DFT results

| compound | space group | case | method | remark | result | measured |
|---|---|---|---|---|---|---|
| NiIn15Se16 | P3m1, No. 156 | - | HSE | doubtful: the run may have ended in a false, metastable or unconverged electronic or spin state | theoretical largest energy gap near the Fermi level 0.256 eV | - |
| IrBaSbO6 | P312, No. 149 | (11-20) facet, 8.0 Å slab | r²SCAN+D3(BJ) | doubtful: it includes the strain energy of another functional's geometry | surface energy γ 1.10 J/m^2 | - |
| Al3AgMn2 | P4/mmm, No. 123 | (110) facet, 7.8 Å slab | GGA-PBEsol | doubtful | electronic DOS in a window of about ±0.2 eV centered on the Fermi energy 0.632 states/eV per atom | - |
| InCo3 | Pm-3m, No. 221 | - | r²SCAN | - | electronic DOS in a window of about ±0.4 eV centered on the Fermi energy 1.171 states/eV per atom; near-E_F spin polarization -72.36 %; largest local spin magnetic moment μ_spin 1.786 Bohr magnetons | - |
| tau4-Al3FeSi2 | Pbcn, No. 60 | Zn replacing Fe (ZnFe), 1 out of 4 | HSE | - | electronic DOS in a window of about ±0.4 eV centered on the Fermi energy 0.220 states/eV per atom | - |
| ordered MoS0.5Te1.5 | C2/m, No. 12 | atomically thin sheet, 4-layer | rVV10 | - | electron affinity (EA) 3.98 eV | - |
| FeLa2LiO6 | R-3, No. 148 | - | PBE0 | not the ground state | theoretical largest energy gap near the Fermi level 3.397 eV; theoretical E_gap (HOMO-LUMO) 3.397 eV; largest local spin magnetic moment μ_spin 2.707 Bohr magnetons | - |
| AgCdHgBSe4 | I-4 | - | PET-MAD-S 1.6 (machine-learned potential) | - | Debye temperature derived from elastic moduli 208.7 K | - |
| SnZnPb2Te4 | P4/mmm, No. 123 | - | HSE | doubtful | electronic DOS in a window of about ±0.4 eV centered on the Fermi energy 0.172 states/eV per atom | - |
| Ta2ZrHfSe8 | C2/m, No. 12 | - | r²SCAN+D3(BJ) | - | theoretical band gap 0.00 eV | - |
| kesterite CZGeS | I-4, No. 82 | W replacing Ge (WGe), 1 out of 4 | RS-DDH | - | theoretical largest energy gap near the Fermi level 0.933 eV; theoretical E_gap (HOMO-LUMO) 0.933 eV; total magnetic moment per cell 2 Bohr magnetons; largest local spin magnetic moment μ_spin 1.120 Bohr magnetons | undoped Cu2ZnGeS4 (I-4): band gap = 2.11 eV (10 K, optical transmission) |
| GaNi14Cr | P4/mmm, No. 123 | neutral Ga on the Ni site (GaNi) (site 3 of 5), 32-atom cell, μ_i = μ_i(pure element) | GAM | doubtful: it includes the strain energy of another functional's geometry | E_form -1.46 eV | - |
| Mg4Rh2Ag3 | P-3m1 | (10-10) surface, 11.5 Å film | PBEsol+DMFT | - | largest long-lived d-shell local moment in the paramagnetic state 0.057 Bohr magnetons; maximum equal-time d-shell moment 0.960 Bohr magnetons; quasiparticle mass enhancement 1.061 | - |
| Al2AgCo | Cmme, No. 67 | - | PBEsol+DMFT | - | largest long-lived d-shell local moment in the paramagnetic state 0.055 Bohr magnetons; maximum equal-time d-shell moment 1.344 Bohr magnetons; quasiparticle mass enhancement 1.270 | - |
| RhSi2 | Cmce, No. 64 | neutral Si self-interstitial (Si_{i}), supercell of 48 atoms | r²SCAN+D3(BJ) | - | electronic DOS in a window of about ±0.4 eV centered on the Fermi energy 0.246 states/eV per atom | - |
| K2N2F | P-1, No. 2 | P replacing N (PN), 1 out of 14 | SOGGA | - | electronic DOS in a window of about ±0.4 eV centered on the Fermi energy 0.373 states/eV per atom | - |
| Mg2Cd3Se2Te3 | I-4m2 | (100) surface, 4.5 Å film | r²SCAN+D4 | - | VBM depth below vacuum 5.90 eV | - |
| Ta (elemental tantalum) | P6_3/mmc, No. 194 | (0001) facet, 9.3 Å slab | HSE | doubtful: it includes the strain energy of another functional's geometry | surface energy γ 3.78 J/m^2 | Ta (bcc, Im-3m): mean surface energy = 2.8 J/m² |
| Sc4AsSe4 | I4/m, No. 87 | - | PET-OMAD-S (machine-learned potential) | - | arithmetic mean of the Voigt and Reuss shear moduli 42.50 GPa; polycrystalline Young's modulus (Hill) 104.3 GPa; elastic constant C11 137.1 GPa; elastic constant C12 25.16 GPa; elastic constant C13 21.79 GPa; elastic constant C33 163.8 GPa | - |
| CoFe2Mn2 | I4/mmm, No. 139 | Re replacing Mn (ReMn), 1 out of 10 | optB88-vdW | doubtful: it includes the strain energy of another functional's geometry | substitution energy E_sub -0.06 eV | - |
| MnAlSi | P4/nmm | (001) surface, 5.7 Å film | v2-sregTM | doubtful | work function 4.68 eV | - |
| BiSb3Se2Te4 | Pm | - | r²SCAN+D3(BJ) | doubtful: the gap is so narrow that the bands may be inverted | m_e* 0.09 mₑ | - |
| Mo2WS6 | Cm, No. 8 | atomically thin sheet, 4-layer | LDA | - | theoretical band gap 0.84 eV | - |
| Sn2FeLiO6 | C2/c, No. 15 | (001) facet, 11.0 Å slab | HSE | not the ground state | VBM depth below vacuum 7.49 eV | - |
| HfAg2Cl6 | P-31m, No. 162 | atomically thin sheet, 3-layer | r²SCAN+rVV10 | - | theoretical band gap 2.93 eV | - |
| ordered AlP0.8Sb0.2 | Cm, No. 8 | Zn replacing Al (ZnAl) (site 5 of 5), 1 out of 25 | r²SCAN | - | unit cell dimension a 13.19 Å; unit-cell edge length b 3.913 Å; c 9.762 Å; average distance from the dopant site to its 4 nearest neighbors 2.479 Å; ΔV_atom/V_atom -0.367 % | - |
| Na3MoCl6 (sodium hexachloromolybdate(III)) | P-31c, No. 163 | neutral Na vacancy (VNa) (site 2 of 2), supercell of 40 atoms | r²SCAN | - | average outward breathing displacement of the defect's nearest neighbours 0.004 Å; largest host-atom relaxation distance 0.156 Å | - |
| Nb2TiVO8 | Imm2 | N substituting for O (site 1 of 4), 1 in 24 | r²SCAN+rVV10 | doubtful: it includes the strain energy of another functional's geometry | substitution energy E_sub 3.11 eV | - |
| Ga2AlAs3 | P31m | (10-10) surface, 18.0 Å film | HSE | - | theoretical band gap 1.75 eV | - |
| Ba3Sr2Pd | Immm | (010) surface, 9.3 Å film | HSE | - | electronic DOS in a window of about ±0.2 eV centered on the Fermi energy 0.909 states/eV per atom | - |
| Cu6NiSc2 | C2/m, No. 12 | - | r²SCAN | - | volume per atom 13.4 A^3/atom | - |
| Y2Pt10AlGa3 | Amm2 | - | PET-OMAD-S (machine-learned potential) | - | polycrystalline shear wave velocity 2.074 km s⁻¹; Debye temperature derived from elastic moduli 277.1 K | - |